Computed values

WTiSi2 [Pm], uniaxially strained by +0.8% along [100] by PET-MAD-S 1.6 (machine-learned potential) (remark: doubtful: it relaxed to a cell whose proportions differ from the given one's by over 8%) => strain energy per atom 0.892 meV/atom, applied uniaxial stress (σ > 0 for tension) 2.496 GPa
ordered Ge0.5SiSn0.5C [Imm2] by DFT-PBE => density of electronic states g(E) within roughly 0.2 eV on either side of the Fermi level 0.256 states/eV per atom
ordered BaZr0.5Ti0.5O3 [Fm-3m] by SevenNet-l3i5 (machine-learned potential) => bulk modulus K 156 GPa
tetragonal PbTiO3 [P4mm] by DFT-PBE (remark: doubtful: it relaxed to a cell whose proportions differ from the given one's by over 8%) => ΔE (vs. I4/m phase) -1.82 meV/atom
LaPd2Ga3 [P6/mmm] by LDA (VWN) => computed Eg 0.00 eV
Ag3ScF2Cl4 [I4/mmm] by DFT-PBE => formation enthalpy -1.44 eV per atom
hcp Au [P63/mmc], +3.6% shear strain between [1-100] and [0001] by DFT-PBE => average nearest-neighbor distance 2.912 Å, shortest bond length from Au to its first coordination sphere 2.912 Å, longest Au–X distance (X = first-shell neighbor) 3.035 Å
α-SnO [P4/nmm], -1% biaxial strain in the (001) plane by vdW-DF (remark: doubtful: it relaxed to a cell whose proportions differ from the given one's by over 8%) => strain energy per atom 1.605 meV/atom, average in-plane normal stress (+ tensile, − compressive) -1.246 GPa
Ga5AlAs6 [P3m1], uniaxially strained by +1.6% along [1-100] by GLLB-SC => hole effective mass mh* harmonically averaged over directions 0.081 m₀
ThMoB4 [Cmmm] by DFT-r2SCAN => θD from elastic constants 673.3 K
SiC [Amm2], ε_biax = +2% in the (001) plane by non-SCC DFTB (tight binding) => average volume per atom 11.6 Å³ per atom [experiment: unstrained SiC (R3m): volume = 10.35 Å³/atom (diffraction)]
RuTe2 [Pa-3] by HSE03 => computed Eg 0.55 eV [experiment: band gap = 0.39 eV (single crystal, optical absorption)]